Computed values

According to r²SCAN with independent particles and G0W0's gap, where absorption reaches 1 per μm, c-BN (r2SCAN-optimized structure) (remark: by direct transitions alone, 4.97 eV above the indirect gap) has a calculated optical gap of 11.57 eV. In the lab, it shows a band gap of 6.4 eV (zincblende, 300 K, indirect). At the G0W0 and the Wannier-Mott model, for the lowest exciton, which may be dark or indirect level, KInSe2 in C2/c (on the r2SCAN+rVV10 structure) (remark: with the binding by the Wannier–Mott model) shows a calculated optical gap of 3.02 eV. Measurements on KInSe2 (C2/c) find a band gap of 2.71 eV (film, UV/visible spectroscopy).